RbHgBr$_3$ in #167 was studied in r2SCAN+rVV10, where its volume equals 32.9 Å³/atom.
Within r2SCAN, ThSe in P63/mmc is found to have a volume of 26.4 Å³/atom. When ThSe (Fm-3m) is measured, the volume is 25.35 Å³/atom (diffraction).
BeICl in Pna21 was studied in r2SCAN+rVV10, where its volume equals 26.9 Å³/atom.
Within r2SCAN, KSmCu$_2$As$_2$ in #194 is found to have a volume of 22.3 Å³/atom.